DFT results

[r²SCAN, for the best-conducting or the mean polarisation] Ca2Te5Cl2 in Cmcm (remark: above a zero of ε1 at 4.19 eV that is too damped to count): lowest plasmon energy for the most conductive or the average polarisation = 4.80 eV
[r²SCAN+rVV10] ordered W0.5Mo0.5S2 in P-6m2, temperature: 300: max. principal κ_L (300 K, BTE, r2SCAN) = 142.28 W/mK, lattice contribution to the thermal conductivity at 300 K (directional average, single isotope per element, r2SCAN + BTE) = 120.90 W/mK, four-phonon scattering fraction for heat-carrying modes at 300 K from the Boltzmann transport equation with r2SCAN = 3.0 %, mean free path above which phonons carry half of the heat at 300 K (Boltzmann transport, r²SCAN) = 269.8 nm, κ_L along a at 300 K (BTE, r2SCAN) = 142.28 W/mK, lattice contribution to the thermal conductivity along b at 300 K (Boltzmann transport, r2SCAN meta-GGA) = 142.28 W/mK
[hybrid DFT (HSE06)] WAl2C2 in P-6m2: theoretical bandgap energy = 0.00 eV
[HSE06+D3] MoTe2 in P63/mmc: theoretical direct gap E_g^dir = 1.34 eV, theoretical E_gap with SO coupling = 0.86 eV, mass per unit volume = 8.47 g cm⁻³, energy above the convex hull of competing phases = -120 meV/atom; vs experiment: smallest direct gap 1.03 eV (room-temperature photoluminescence), band gap 1.0 eV (2H, indirect, bulk), density 7.7 g/cm³ (hexagonal, 298 K)
[Boltzmann equation in PET-MAD, on a structure that the potential relaxed and DFT didn't] CdInPTe in R3m, temperature: 300: MLIP-BTE ⟨κ_lat⟩ at 300 K = 8.22 W/mK, κ_L along the highest-κ_L direction (BTE, MLIP, 300 K) = 8.89 W/mK, lattice thermal conductivity along the least conductive direction at 300 K (BTE, machine-learned potential) = 6.87 W/mK, κ_L,max/κ_L,min at 300 K (MLIP, BTE) = 1.29, average isotopically pure lattice thermal conductivity at 300 K (BTE, machine-learning potential) = 8.37 W/mK, average phonon linewidth-to-frequency ratio at 300 K from the Boltzmann transport equation with a machine-learned interatomic potential = 1.08 %
[Boltzmann equation in r²SCAN+D4] PtGa2V2Te7 in P3m1, temperature: 300 (remark: without scattering by spins): BTE-calculated mean phonon thermal conductivity κ_ph at 300 K using the r²SCAN functional = 10.51 W/mK, lattice thermal conductivity along the least conductive direction at 300 K (BTE, r2SCAN) = 0.87 W/mK, ratio of the largest to the smallest principal lattice thermal conductivity at 300 K in r2SCAN with van der Waals interactions = 17.7
[DFT (r2SCAN)] BaPb3Dy2Ta2O12 in P21: position of the strongest Raman peak above 50 cm⁻¹ = 59 cm^-1, Raman efficiency of the most intense line above 50 cm⁻¹ = 110.5 10⁻⁹ per cm and steradian, differential Raman cross-section per unit volume summed over all non-LO lines above 50 cm⁻¹ = 1421.1 10⁻⁹ per cm and steradian, strongest-peak-to-total Raman area ratio A_peak/A_total = 8 %, maximum phonon frequency ω_max at the Gamma point (no NAC) = 799 cm^-1
[Boltzmann equation in PET-OMat, on a structure that the potential relaxed and DFT didn't] Mg3NiO4 in P4/mmm, temperature: 300, grain: 20: relative weight of the Wigner coherence term in κ_lat at 300 K (BTE with an ML interatomic potential) = 2.14 %, 4ph share of the total scattering rate of heat-carrying phonons at 300 K (phonon BTE with an ML potential) = 6.7 %, phonon mean free path at 50% cumulative lattice thermal conductivity at 300 K (BTE, machine-learning potential) = 79.5 nm, lattice thermal conductivity κ_a at 300 K (Boltzmann transport, ML potential) = 26.00 W/mK, b-axis lattice thermal conductivity at 300 K (machine-learned interatomic potential, phonon BTE) = 26.00 W/mK, c-axis lattice thermal conductivity at 300 K from the Boltzmann transport equation with a machine-learned potential = 22.64 W/mK
[ensemble Monte Carlo (on r²SCAN's valleys corrected by HSE06)] CdI in R-3m, bands: hse06, direction: fastest, kelvin: 300, field: 100, length: 50: average electron velocity over the first 50 nm at 100 kV/cm = 1.14 10⁷ cm/s, Monte Carlo electron mobility along the field = 210 cm²/Vs
[r²SCAN+rVV10] MgAl2Te4 in P-42m: incompressibility = 35 GPa
[DFT (PBEsol)] Ti2NbN4 (021) in Cmmm: work function φ = 5.37 eV
[DFT (r2SCAN)] AuScO2 in R-3m: mass per unit volume = 8.24 g cm⁻³, energy above the convex hull of competing phases = 18 meV/atom, E_coh = 5.71 eV/atom
[hybrid DFT (HSE06)] bixbyite Gd2O3: theoretical bandgap energy = 5.15 eV; vs experiment: band gap 5.3 eV (approximate)
[r²SCAN+rVV10] GeBr2Cl2 in F-43m: formation energy per atom = -0.89 eV/atom
[r²SCAN+U, of the electrons alone, at long wavelengths] NbVO5 in Pnma: n_max − n_min = 0.214, index of refraction = 2.151
[HSE06+D3] ordered Hg0.5Zn0.5S in I-42d: net spin moment = 0.00 μ_B/atom
[hybrid DFT (HSE06)] SnSb2Te4 in R-3m: theoretical bandgap energy = 0.46 eV
[DFT (r2SCAN)] ordered ZnSe0.5S0.5 in R3m: net spin moment = 0.00 μ_B/atom
[hybrid DFT (HSE06)] Ge13Te10S3 in R3: theoretical bandgap energy = 0.82 eV
[hybrid DFT (HSE06)] YNb3O6 in R32: theoretical bandgap energy = 2.09 eV
[RPBE] HgGa2O4 in Fd-3m, compare: mixture: volume calculated with the RPBE functional = 12.61 A^3/atom, ΔE_f (RPBE) = -1.158 eV/atom
[r²SCAN+DMFT at 600 K with no U on the anions, paramagnetic, at long wavelengths] PbVO3 in Pnma: zero-frequency electronic refractive index n(0) within DMFT = 2.39
[DFT (r2SCAN)] K5TaO4 in P4/nbm: mean atomic volume = 27.6 A^3/atom
[DFT (r2SCAN)] Li3BeGeP3 in Cm: rigidity modulus = 32 GPa, modulus of elasticity in tension = 79 GPa
[r²SCAN with the gap of HSE06, with independent particles] LaYGa2O6 in Pmc21: maximum principal long-wavelength index of refraction = 2.03, effective single-oscillator energy = 10.5 eV
[DFT (r2SCAN)] AgGaTeS in Pna21, temperature: 300: max. principal κ_L (300 K, BTE, r2SCAN) = 1.22 W/mK, lattice contribution to the thermal conductivity at 300 K (directional average, single isotope per element, r2SCAN + BTE) = 1.01 W/mK, four-phonon scattering fraction for heat-carrying modes at 300 K from the Boltzmann transport equation with r2SCAN = 23.7 %, mean free path above which phonons carry half of the heat at 300 K (Boltzmann transport, r²SCAN) = 82.1 nm, κ_L along a at 300 K (BTE, r2SCAN) = 0.85 W/mK, lattice contribution to the thermal conductivity along b at 300 K (Boltzmann transport, r2SCAN meta-GGA) = 0.93 W/mK
[Meep, on r²SCAN with the gap of HSE06] ordered Sn0.125Ge0.75Si0.125 in I-42m: wire-grid PER at 365 nm = 48.2 dB, wire-grid polarizer transmittance at 365 nm = 56 %
[DFT (PBEsol)] Li3NiIr5Zn in Cm: mean atomic volume = 13.1 A^3/atom
[DFT (PBEsol)] Cr3CoBe3B2 in P-62m: rigidity modulus = 129 GPa, modulus of elasticity in tension = 328 GPa
[a learned potential, at 300 K with vibrations, on a structure that the potential relaxed and DFT didn't] CuMn2InTe4 in I-42m: vibrationally corrected equilibrium volume at 300 K (machine learning interatomic potential) = 30.91 A^3/atom
[DFT (r2SCAN)] BeGeP2 (101) in Pmma: γ_surf = 0.99 J m⁻²
[r²SCAN+U] Tl4Ni3PdO14 (11-20) in R-3m, spin-unpolarized: γ_surf = 1.36 J m⁻²